With r2SCAN+rVV10, we obtain for In$_{4}$Sb$_{3}$P (P$\bar{4}$3m) a bulk modulus of 50 GPa.

With r2SCAN+rVV10, we obtain for MgAg$_{2}$Zn (Fm$\bar{3}$m) a bulk modulus of 93 GPa.

Calculations on Ba9Ca3La4Fe8O30 (P1) with r2SCAN+U yield a bulk modulus of 99 GPa.

With DFT (r2SCAN), we obtain for RuRh$_{7}$ (Fm$\bar{3}$m) a bulk modulus of 290 GPa.

Calculations on Heusler ScCu2In (Fm-3m) with DFT (PBEsol) yield a bulk modulus of 112 GPa.

With DFT (r2SCAN), we obtain for Mn$_{3}$AlC (Pm$\bar{3}$m) a bulk modulus of 117 GPa.

With DFT (r2SCAN), we obtain for ZrTiPt$_{6}$ (P6$_{3}$/mmc) a bulk modulus of 248 GPa.

With r2SCAN+U, we obtain for Sr2NiMoO6 (I4/m) a bulk modulus of 152 GPa.

Calculations on CuFeCr$_{4}$Se$_{8}$ (F$\bar{4}$3m) with DFT (r2SCAN) yield a bulk modulus of 78 GPa.

Calculations on Cu2GaBS4 (I-4) with DFT (r2SCAN) yield a bulk modulus of 101 GPa.

With r2SCAN+rVV10, we obtain for Cu$_{2}$ZnSnTe$_{3}$Se (Cm) a bulk modulus of 57 GPa.

Calculations on Mg$_{2}$Pd$_{3}$In$_{3}$ (R$\bar{3}$m) with DFT (r2SCAN) yield a bulk modulus of 90 GPa.

Calculations on barium manganese tantalate (P$\bar{3}$m1) with r2SCAN+U yield a bulk modulus of 147 GPa.

Calculations on Sr$_{2}$Rh$_{12}$Si$_{7}$ (P$\bar{6}$) with DFT (r2SCAN) yield a bulk modulus of 184 GPa.

With DFT (r2SCAN), we obtain for Pb2Ga2S5 (Pna21) a bulk modulus of 28 GPa.

Calculations on LiY$_{6}$Ni$_{2}$ (Immm) with DFT (PBEsol) yield a bulk modulus of 50 GPa.

With DFT (r2SCAN), we obtain for NiIrB (P21/m) a bulk modulus of 266 GPa.

With r2SCAN+rVV10, we obtain for GaSiP (Imm2) a bulk modulus of 90 GPa.

With r2SCAN+rVV10, we obtain for Mg$_{2}$CdTe$_{3}$ (Imm2) a bulk modulus of 40 GPa.

With DFT (r2SCAN), we obtain for Zn$_{5}$OS$_{4}$ (I$\bar{4}$m2) a bulk modulus of 88 GPa.

With r2SCAN+rVV10, we obtain for TlSeS$_{2}$ (P1) a bulk modulus of 16 GPa.

Calculations on Zr$_{2}$NiGa$_{3}$ (R$\bar{3}$m) with DFT (r2SCAN) yield a bulk modulus of 136 GPa.

Calculations on MgSi$_{16}$O$_{32}$ (P2/m) with DFT (r2SCAN) yield a bulk modulus of 20 GPa.

With DFT (r2SCAN), we obtain for AgCuCdSiSe$_{4}$ (Pc) a bulk modulus of 59 GPa.

As measured, SrZrO3 (Pnma) has a bulk modulus of 157 GPa (powder, quoted from McKnight et al. and Knight and Bull). With DFT (r2SCAN), we obtain for orthorhombic strontium zirconate (Pnma) a bulk modulus of 160 GPa.

With r2SCAN+rVV10, we obtain for Li$_{2}$Tl$_{2}$GeTe$_{4}$ (C222) a bulk modulus of 15 GPa.

With r2SCAN+rVV10, we obtain for In$_{2}$TeSe$_{4}$ (C2/m) a bulk modulus of 22 GPa.

Calculations on NiPdTeO6 (P42nm) with r2SCAN+U yield a bulk modulus of 201 GPa.

With r2SCAN+U, we obtain for Fe$_{17}$O$_{18}$ (P$\bar{1}$) a bulk modulus of 166 GPa.

Calculations on MoTeSe (Cm) with r2SCAN+rVV10 yield a bulk modulus of 43 GPa.

Calculations on BiClF$_{2}$ (Cmcm) with r2SCAN+rVV10 yield a bulk modulus of 71 GPa.

Calculations on Mg$_{2}$InN (P6$_{3}$/mmc) with DFT (r2SCAN) yield a bulk modulus of 66 GPa.